{"compound": "CaEr2S3", "space_group": "P-3m1", "method": "TASK", "DOS near E_F (about ±0.2 eV) [states/eV per atom]": 1.089, "spin polarization P close to the Fermi level [%]": -82.97, "max. atomic spin moment m_s [μ_B]": 2.539}
{"compound": "Ti2Se", "space_group": "P63/mmc", "system": "lattice fixed to that of Zr2Se", "method": "r2SCAN+SOC", "DOS near E_F (about ±0.2 eV) [states/eV per atom]": 1.032}
{"compound": "YPdMgGe2", "space_group": "I-4m2", "method": "BEEF-vdW", "DOS near E_F (about ±0.2 eV) [states/eV per atom]": 0.229}
{"compound": "Pd2Tl3", "space_group": "P-3m1", "method": "HSE12s", "DOS near E_F (about ±0.2 eV) [states/eV per atom]": 0.257}
{"compound": "AuGeP", "space_group": "P3m1", "method": "SOGGA", "DOS near E_F (about ±0.2 eV) [states/eV per atom]": 0.391, "mean magnitude of the group velocity on the Fermi surface [10⁵ m/s]": 9.759}
{"compound": "V", "space_group": "Im-3m", "system": "+0.75% uniaxial strain along [111]", "method": "TASK", "remark": "doubtful: the average over energy may be far from the value at the Fermi level itself, and can even change the other way", "DOS near E_F (about ±0.2 eV) [states/eV per atom]": 1.602}
{"compound": "Mg3RuNi2In3", "space_group": "P-62m", "method": "PBEsol", "DOS near E_F (about ±0.2 eV) [states/eV per atom]": 0.699, "G_H [GPa]": 30.85, "E_Hill [GPa]": 82.86, "elastic modulus C11 [GPa]": 152.8, "elastic modulus C12 [GPa]": 66.84, "elastic modulus C13 [GPa]": 74.32}
{"compound": "Zr6AgGa", "space_group": "Pm-3", "method": "rSCAN", "DOS near E_F (about ±0.2 eV) [states/eV per atom]": 0.919}
{"compound": "Sc3Pd2Ga", "space_group": "P4/mmm", "method": "r2SCAN+rVV10", "remark": "doubtful: the average over energy may be far from the value at the Fermi level itself, and can even change the other way", "DOS near E_F (about ±0.2 eV) [states/eV per atom]": 0.582}
{"compound": "Ge3S4Te2", "space_group": "P-3m1", "method": "LDA (VWN)", "DOS near E_F (about ±0.2 eV) [states/eV per atom]": 0.453}
{"compound": "Y3NiCu2Al3", "space_group": "P-62m", "method": "r2SCAN", "DOS near E_F (about ±0.2 eV) [states/eV per atom]": 0.723}
{"compound": "TaAu", "space_group": "P4/nmm", "system": "uniaxial [100] strain of +2.4%", "method": "SCAN", "DOS near E_F (about ±0.2 eV) [states/eV per atom]": 0.700, "mean magnitude of the group velocity on the Fermi surface [10⁵ m/s]": 5.477}
{"compound": "NbWCr2", "space_group": "Fm-3m", "system": "on the lattice of VWCr2", "method": "LAK", "DOS near E_F (about ±0.2 eV) [states/eV per atom]": 0.409, "mean magnitude of the group velocity on the Fermi surface [10⁵ m/s]": 6.289, "spin polarization P close to the Fermi level [%]": -39.21, "max. atomic spin moment m_s [μ_B]": 0.856}
{"compound": "ReNiB2", "space_group": "Amm2", "method": "BLYP", "DOS near E_F (about ±0.2 eV) [states/eV per atom]": 0.315, "mean magnitude of the group velocity on the Fermi surface [10⁵ m/s]": 3.811}
{"compound": "Zr2TiTe6", "space_group": "C2/m", "method": "rev-vdW-DF2", "DOS near E_F (about ±0.2 eV) [states/eV per atom]": 0.350}
{"compound": "Nb", "space_group": "Im-3m", "system": "-1.5% uniaxial strain along [001]", "method": "BLYP", "DOS near E_F (about ±0.2 eV) [states/eV per atom]": 1.682, "mean magnitude of the group velocity on the Fermi surface [10⁵ m/s]": 5.130, "Drude ħω_p (rms average over x, y and z) [eV]": 8.885, "basal-plane Drude plasma energy ħω_p [eV]": 8.838, "Drude plasma frequency for light polarized along c [eV]": 8.979, "orientationally averaged ρλ figure of merit [10⁻¹⁶ Ω m²]": 3.992, "lab value": "unstrained Nb (Im-3m): plasma energy = 7.91 eV (from infrared Drude fit, optical), plasma energy = 7.21 eV (from infrared Drude fit, optical), product of resistivity and mean free path = 3.7 10⁻¹⁶ Ω m² (the empirical constant of Goodman and Kuhn)"}
{"compound": "MgHf2Ti", "space_group": "P4/mmm", "method": "LDA", "DOS near E_F (about ±0.2 eV) [states/eV per atom]": 0.895, "mean magnitude of the group velocity on the Fermi surface [10⁵ m/s]": 2.948}
{"compound": "MnCuZn6", "space_group": "P4/mmm", "system": "-1% biaxial strain parallel to (001)", "method": "HSE06", "DOS near E_F (about ±0.2 eV) [states/eV per atom]": 0.230, "spin polarization P close to the Fermi level [%]": -14.55, "max. atomic spin moment m_s [μ_B]": 4.178, "average of the two in-plane principal stresses (tension taken as positive) [GPa]": -0.613}
{"compound": "TaRhIr2", "space_group": "P4/mmm", "method": "MS-PBEl", "DOS near E_F (about ±0.2 eV) [states/eV per atom]": 0.359, "mean magnitude of the group velocity on the Fermi surface [10⁵ m/s]": 6.221}
{"compound": "NbCu2", "space_group": "Immm", "method": "LAK", "remark": "doubtful: the k-mesh, or the interpolation on it, may be too coarse", "DOS near E_F (about ±0.2 eV) [states/eV per atom]": 0.434, "mean magnitude of the group velocity on the Fermi surface [10⁵ m/s]": 4.191}
{"compound": "MgLu3C", "space_group": "Pm-3m", "system": "lattice fixed to that of MgY3C", "method": "r2SCAN", "DOS near E_F (about ±0.2 eV) [states/eV per atom]": 0.860}
{"compound": "NbTi2SiC4", "space_group": "P3m1", "method": "PBEsol", "DOS near E_F (about ±0.2 eV) [states/eV per atom]": 0.452, "G_H [GPa]": 64.89, "E_Hill [GPa]": 174.3, "elastic modulus C11 [GPa]": 292.3, "elastic modulus C12 [GPa]": 133.0, "elastic modulus C13 [GPa]": 126.3}
{"compound": "Mg2YAs2", "space_group": "P-3m1", "method": "PBEsol", "DOS near E_F (about ±0.2 eV) [states/eV per atom]": 0.337, "G_H [GPa]": 38.88, "E_Hill [GPa]": 98.14, "elastic modulus C11 [GPa]": 112.0, "elastic modulus C12 [GPa]": 48.83, "elastic modulus C13 [GPa]": 46.85}
{"compound": "V6N2O", "space_group": "P-31m", "method": "BLYP", "DOS near E_F (about ±0.2 eV) [states/eV per atom]": 0.748}